{"compound": "scheelite HoVO₄", "method": "HSE", "remark": "4f levels left out", "calculated band gap [eV]": 4.46, "observed": "HoVO4 (I41/amd): band gap 3.79 eV (optical absorption)"}
{"compound": "monoclinic KCaAgSnO₄", "space_group": "P2₁/c", "method": "r2SCAN+rVV10", "E_form [eV per atom]": -1.95}
{"compound": "MgPt2Zn", "space_group": "I4/mmm", "system": "(100) surface", "method": "r²SCAN", "specific surface energy [J/m²]": 1.69}
{"compound": "Mg2Mo3O8", "space_group": "P63mc", "method": "r2SCAN+rVV10", "magnetic moment per atom [μB/atom]": 0.00}
{"compound": "monoclinic lutetium magnesium oxide (Lu₂Mg₃O₆)", "space_group": "C2/c", "method": "r²SCAN", "mass density [g/cm3]": 6.65, "ΔE vs. competing phases [meV/atom]": 139, "atomization energy per atom [eV per atom]": 6.04}
{"compound": "monoclinic ordered NaCuMg₀.₅Zn₀.₅Te₂", "space_group": "Pm", "system": "Hᵢ center", "method": "r2SCAN, against HSE06's band edges", "donor transition level below the conduction band minimum [eV]": 1.24, "depth of the defect's deepest level from the nearer band edge [eV]": 0.58, "defect acceptor level above the valence band edge [eV]": 0.58, "formation energy of H_i⁺ at the VBM [eV]": 1.17}
{"compound": "TaO(PO4)", "space_group": "Cmcm", "method": "evGW0", "calculated band gap [eV]": 5.81}
{"compound": "tetragonal hafnium iron silicide (HfFe₂Si₂)", "space_group": "I4/mmm", "method": "r²SCAN", "magnetic moment per atom [μB/atom]": 0.00}
{"compound": "TiNbGaGe3", "space_group": "C2", "method": "r²SCAN", "volume per atom [A^3/atom]": 16.1}
{"compound": "clinoenstatite (MgSiO3)", "space_group": "P21/c", "method": "HSE", "calculated band gap [eV]": 6.74, "observed": "MgSiO3 (enstatite, Pbca): band gap 8.8 eV (300 K, normal-incidence specular reflectance)"}
{"compound": "cubic Ba₄Sb₆O₁₉", "space_group": "Pn-3", "method": "HSE", "calculated minimum direct energy gap [eV]": 3.54}
{"compound": "rhombohedral In₂Zr₆P₃S₆", "space_group": "R-3", "method": "r²SCAN", "volume per atom [A^3/atom]": 22.1}
{"compound": "monoclinic zinc zirconium nitride (ZnZr₄N₅)", "space_group": "P2/m", "method": "r²SCAN", "volume per atom [A^3/atom]": 13.9}
{"compound": "Au4NbSb4P7F48", "space_group": "P1", "method": "HSE06+D3", "volume per atom [A^3/atom]": 16.3}
{"compound": "monoclinic hafnium tin fluoride (HfSn₂F₈)", "space_group": "C2/m", "method": "r2SCAN+rVV10", "calculated band gap [eV]": 4.35}
{"compound": "alpha-Y₂TiO₅", "method": "HSE", "E_form [eV per atom]": -3.60}
{"compound": "orthorhombic CsLiBa₂Th₄N₃F₁₃", "space_group": "Cmmm", "method": "r2SCAN+rVV10", "volume per atom [A^3/atom]": 15.6}
{"compound": "trigonal Zn₂Al intermetallic", "space_group": "P-3m1", "system": "(0001) facet", "method": "r²SCAN", "specific surface energy [J/m²]": 0.71}
{"compound": "ScNi4Si", "space_group": "Cccm", "system": "(021) surface, no spin", "method": "r²SCAN", "vacuum work function [eV]": 4.22}
{"compound": "monoclinic lutetium indium selenide (Lu₄In₂Se₇)", "space_group": "P2₁/m", "system": "(001) facet", "method": "r2SCAN+rVV10", "ionization potential [eV]": 5.54}
{"compound": "tetragonal zinc beryllium selenide (ZnBe₃Se₄)", "space_group": "I-42m", "method": "HSE", "calculated band gap [eV]": 3.54}
{"compound": "monoclinic hafnium tantalum oxide (HfTa₂O₇)", "space_group": "Cm", "method": "r²SCAN", "shear modulus [GPa]": 69, "elastic modulus (E) [GPa]": 184}
{"compound": "trigonal TaMoTe₂S₂", "space_group": "P-3m1", "method": "optB86b-vdW", "mass density [g/cm3]": 7.47, "ΔE vs. competing phases [meV/atom]": 41, "total DOS at the Fermi energy [per eV per atom]": 0.58}
{"compound": "ScTi2N3", "space_group": "Immm", "system": "neutral N vacancy", "method": "r²SCAN", "ΔM_tot per vacancy [Bohr magnetons]": 0.00}
{"compound": "cubic Co₁₂Pt₁₇ intermetallic", "space_group": "I-43m", "system": "(110) facet", "method": "r²SCAN", "vacuum work function [eV]": 5.22}
{"compound": "Ag2PdCl4", "space_group": "P4/ncc", "method": "r²SCAN", "E_form [eV per atom]": -0.64}
{"compound": "LiHf2N3", "space_group": "C2/m", "method": "r2SCANh", "calculated minimum direct energy gap [eV]": 1.92, "calculated SOC-corrected band gap [eV]": 1.53, "mass density [g/cm3]": 9.93, "ΔE vs. competing phases [meV/atom]": 46}
{"compound": "orthorhombic RbAgZrSeS₂", "space_group": "Pnma", "method": "r²SCAN", "high-frequency dielectric constant ε∞ (r2SCAN)": 6.16}
{"compound": "LaRhO3", "space_group": "Pbcm", "method": "HSE", "calculated minimum direct energy gap [eV]": 2.26, "calculated SOC-corrected band gap [eV]": 2.22, "mass density [g/cm3]": 7.84, "ΔE vs. competing phases [meV/atom]": 17, "observed": "LaRhO3 (Pnma): band gap 1.35 eV; LaRhO3 (perovskite, Pnma): density 7.866 g/cm³ (from unit-cell volume)"}
{"compound": "hexagonal calcium magnesium arsenide (Ca₃Mg₂As₃)", "space_group": "P6₃/mcm", "method": "HSE", "calculated band gap [eV]": 0.00}
{"compound": "trigonal zirconium indium carbide (Zr₅In₄C₄)", "space_group": "P-3m1", "method": "r²SCAN", "magnetic moment per atom [μB/atom]": 0.00}
{"compound": "CsScAl4CTe2Se4", "space_group": "I-4m2", "method": "r²SCAN", "shear modulus [GPa]": 34, "elastic modulus (E) [GPa]": 87}